[LDA] Zn4Pb2Se4TeS (space group Cm): computed E_g = 1.2 eV
[mTASK] SnTe (space group P4_2/mmc), keeping the PtTe lattice (remark: doubtful): near-Fermi-level density of states (DOS, window half-width ≈ 0.2 eV) = 0.399 states/eV per atom
[GGA-PBEsol] chalcopyrite AlAgTe2, -1.6% strain applied along the [110] axis: volume = 30 A^3/atom; vs measured: unstrained AlAgTe2 (I-42d): volume = 29.31 Å³/atom (diffraction)
[rVV10] Mn3LiS4F2 (space group P-3m1), +1% strain applied along the [11-20] axis: volume = 16 A^3/atom
[GGA-PBEsol] Al2Ga3P2Sb3 (space group R3m): computed min. direct gap = 0.210 eV
[r²SCAN] PbSn2ZnSe3S (space group Cm): nearest-neighbor distance averaged over S atoms = 2.418 Å, nearest-neighbor distance averaged over Se atoms = 2.540 Å
[HSE] AlCoMn2 (space group F-43m), biaxially strained by +3% in the (110) plane (remark: doubtful: the run may have ended in a false, metastable or unconverged electronic or spin state): volume = 14 A^3/atom
[HSE06+D3(BJ)] Ga2InTeSSe (space group Cm): computed E_g = 1.5 eV